A (010)-oriented slab of Ba2AlAs (about 8 Å thick, orientation given in the ordered crystal's axes, with gallium in place of the outermost aluminum) was studied in LDA, where its work function Φ equals 2.0 eV. In the lab, CdF2 (fluorite, Fm-3m) shows an electron affinity of 4 eV (single crystal, photoemission yield). Within PBEsol+D3(BJ), cubic CdF2 (111) (12.7 Å slab) is found to have an electron affinity χ of 5.4 eV. The neutral Li vacancy (VLi) (site 1 of 2) in rhombohedral Li2TaNbO6 (R3, no. 146) (40 atoms per supercell) was studied in PBE, where its total magnetization of the cell equals 1 μB and its maximum atom-resolved spin moment equals 0.131 μB. Within PBE, tetragonal CoCu2Ti (110) (P4mm, no. 99) (4.3 Å slab) is found to have a work function Φ of 4.3 eV. Within MACE-MPA-0 (machine-learned potential), orthorhombic HfTiO4 (010) (P2_12_12, no. 18) (7.6 Å slab) is found to have a surface energy per unit area of 1.1 J m-2. Within PBEsol, InLiO (P4/mmm) (under -1.5% of biaxial strain in the (001) plane (on the ordered crystal's own axes)) is found to have a lattice parameter a of 2.938 Å and a c of 4.474 Å. Within HSEsol, a Hg-on-B substitution (HgB) in trigonal GaB2Al3N6 (P31m, no. 157) (Hg doping level: 25%) is found to have a calculated maximum gap around the Fermi energy of 2.780 eV, a calculated energy gap between occupied and unoccupied states of 0.000 eV, a total magnetization of the cell of 1 μB and a maximum atom-resolved spin moment of 0.215 μB. As measured, Zr2Ni (I4/mcm) has a volume of 18.32 Å³/atom (diffraction). Zr2Ni (I4/mcm) was studied in PBEsol, where its atomic volume equals 18 Å3/atom. cubic Ag4SO (P-43m, no. 215) was studied in BLYP, where its polycrystalline Poisson's ratio ν (Hill average) equals 0.468, its polycrystalline longitudinal sound velocity equals 3.068 km/s, its polycrystalline transverse sound velocity equals 0.757 km/s and its elastic Debye temperature θD equals 89.10 K. orthorhombic Ge4ZrNbTi2O16 (I222, no. 23) was studied in r2SCAN (remark: doubtful: it includes the strain energy of another functional's geometry), where its ΔEf equals -2.5 eV atom⁻¹. Within PW91, fcc Cu (111) (22.6 Å slab) is found to have a density of states within about 0.2 eV of the Fermi energy of 0.312 states/eV per atom. A S-on-Sb substitution (SSb) in rhombohedral InAlNSb (R3m, no. 160) (substitution level 1/7) was studied in PBEsol, where its density of states within about 0.4 eV of the Fermi energy equals 0.233 states/eV per atom. monoclinic ZrHfO4 (010) (P2_1/m, no. 11) (3.4 Å slab) was studied in PBEsol, where its calculated bandgap energy equals 4.3 eV. Within rev-vdW-DF2, a 2D slab of rhombohedral InB2N3 (R-3c, no. 167) (3 ML) is found to have a cleavage energy Ecl of 0.4 J m-2. SrCdSbF (P4/nmm) was studied in PET-MAD-S 1.6 (machine-learned potential), where its bulk modulus B equals 48 GPa. tetragonal MnFe2Pt4Ni5 (P4mm, no. 99) was studied in WC (remark: doubtful: it includes the strain energy of another functional's geometry), where its ΔEf equals -0.2 eV atom⁻¹. The neutral Zn vacancy (VZn) (site 1 of 2) in monoclinic Sc3Zn2InO8 (Cm, no. 8) (28 atoms per supercell) was studied in PBEsol, where its total magnetization of the cell equals 2 μB and its maximum atom-resolved spin moment equals 0.474 μB. Within r2SCAN, the (11-20) surface of MgBe2As2 (P-3m1) (15.1 Å film) is found to have a surface energy per unit area of 0.8 J m-2. Within PBE, a neutral Li vacancy in LiNaAg2O2 (C2/c) (24-atom cell, from the pure elements) is found to have a ΔEf of 3.6 eV. A S-on-N substitution (SN) (next to 2 Hf, 1 Ti and 3 Zr) in monoclinic HfZr2TiN4 (P2/m, no. 10) (S doping level: 12.5%) was studied in r2SCAN, where its density of states within about 0.4 eV of the Fermi energy equals 0.322 states/eV per atom. fluorite-type CoSi2 (111) (12.4 Å slab) was studied in PET-OMat-S (machine-learned potential), where its surface energy per unit area equals 1.3 J m-2. trigonal Ga3PAsSb (11-20) (P3m1, no. 156) (6.1 Å slab) was studied in PBE+D3(BJ), where its ionisation energy equals 4.9 eV. Within revPBE, RhNiAl2 (P4/mmm) (remark: doubtful: it includes the strain energy of another functional's geometry) is found to have a ΔEf of -0.8 eV atom⁻¹. Within r2SCAN, orthorhombic WMo (001) (Imma, no. 74) (8.9 Å slab) is found to have a density of states within about 0.2 eV of the Fermi energy of 0.781 states/eV per atom. A Sn-on-Fe substitution (SnFe) in rhombohedral ScBi2FeO6 (R3, no. 146) (substitution level 1/4) was studied in HSE06 (remark: not the ground state), where its calculated maximum gap around the Fermi energy equals 2.773 eV, its calculated energy gap between occupied and unoccupied states equals 0.000 eV, its total magnetization of the cell equals 14 μB and its maximum atom-resolved spin moment equals 3.824 μB. Within r2SCAN, HfZr2N3 (P-3m1) (remark: doubtful: it includes the strain energy of another functional's geometry) is found to have a ΔEf of -2.0 eV atom⁻¹. A sheet of TaMoAs2I2 (Cm) (1 layer) was studied in PBE+D3(BJ), where its average distance from each atom to its closest neighbor equals 2.638 Å, its out-of-plane distance between the outermost atoms equals 3.544 Å, its lattice parameter a equals 3.505 Å and its length of lattice vector b equals 6.089 Å. Within PBE, the neutral Ag vacancy (VAg) (site 1 of 2) in monoclinic SrAg4CdO4 (C2, no. 5) (30 atoms per supercell) is found to have an avg. 1NN radial relaxation around the defect (+ outward, − inward) of 0.294 Å and a largest displacement of a host atom of 0.707 Å. cubic Ba2ZrHfO6 (Fm-3m, no. 225) was studied in LDA, where its calculated bandgap energy equals 3.3 eV. Within LDA, neutral antisite Ta on the Hf sublattice (TaHf) in rhombohedral HfTaC2 (R-3m, no. 166) (supercell size: 28 atoms, reference: pure elements) is found to have a ΔEf of 0.9 eV. half-Heusler MgPtSb (110) (11.2 Å slab) was studied in PBE, where its average distance from each atom to its closest neighbor equals 2.681 Å, its film thickness (nucleus to nucleus) equals 9.180 Å and its closest atom–atom distance equals 2.600 Å. orthorhombic VW2NbS8 (Pmm2, no. 25) was studied in HSE06, where its maximum atom-resolved spin moment equals 1.218 μB.